Computed values

Task: estimate the r2SCAN result for the cesium titanium tantalum oxide CsTiTaO5 [C2/m, #12].
Answer: crystal density 5.84 g cm⁻³ and E_coh per atom 6.49 eV atom⁻¹

Q: What does LDA give for LiSb3O8 [C2/m, #12]?
A: The mean atomic volume is 11.2 Å3/atom.
In the lab, LiSb3O8 (P21/c) shows a volume of 11.20 Å³/atom (diffraction).

Q: What does r2SCAN+rVV10 give for the thallium uranium sulfide TlUS3 [Pnma, #62]?
A: The crystal density is 6.70 g cm⁻³ and the E_coh per atom is 4.72 eV atom⁻¹.

Q: What does PBE give for CsCN [R3m, #160]?
A: The crystal density is 3.27 g cm⁻³, the E_compound − E_competing phases is 117 meV atom⁻¹ and the E_coh per atom is 4.87 eV atom⁻¹.
When CsCN (cubic, Pm-3m) is measured, the density is 3.34 g/cm³ (298 K).

Task: estimate the HSE06 result for LaAl(BO3)2 [R-3, #148].
Answer: total magnetic moment per atom 0.00 μB/atom

Q: What does PBE give for the Ti-Mo-Al compound Ti2MoAl [Fm-3m, #225]?
A: The crystal density is 5.66 g cm⁻³, the E_compound − E_competing phases is -39 meV atom⁻¹, the E_coh per atom is 5.39 eV atom⁻¹ and the density of states at the Fermi level is 0.79 per eV per atom.

Q: What does r2SCANh give for BeScAlS4 [Pnma]?
A: The mean atomic volume is 20.1 Å3/atom.

Task: estimate the HSEsol result for KAu2As [I41/amd].
Answer: total magnetic moment per atom 0.00 μB/atom

Task: estimate the r2SCAN+rVV10 result for CsTl2SbTe4 [I-42m, #121].
Answer: total magnetic moment per atom 0.00 μB/atom

Q: What does r2SCAN+rVV10 give for rock-salt SnTe [Fm-3m, #225]?
A: The formation energy per atom is -0.28 eV atom⁻¹.
Experiment gives it a formation enthalpy of -60.67 kJ/mol (298 K, mass spectrometry of the vapour).

Q: What does HSE06 give for pyrite-type RuS2 [Pa-3, #205]?
A: The theoretical E_g (direct) is 2.12 eV.
In experiments on it, the smallest direct gap is 1.85 eV.

Q: What does r2SCAN give for Ba3CuBeO5 [P21/m] (remark: the magnetic order is undecided)?
A: The maximum on-site magnetic moment is 0.56 Bohr magnetons, the J_s is 0.06 T and the ferromagnetic stabilization energy relative to the lowest competing magnetic order is 0.0 meV per magnetic atom.

Task: estimate the HSE06 result for RbLiGe2S5 [P222_1, #17].
Answer: theoretical E_g (direct) 3.16 eV

Q: What does HSE06 give for β-Y2Si2O7 [C2/m, #12]?
A: The mean atomic volume is 13.0 Å3/atom.
As measured, it has a volume of 12.92 Å³/atom (280 K, diffraction).

Q: What does PBE give for the cadmium zinc beryllium sulfide CdZn3BeS5 [P1, #1]?
A: The total magnetic moment per atom is 0.00 μB/atom.

Task: estimate the HSE06 result for LiPF6 [Cmc21].
Answer: theoretical energy band gap 10.30 eV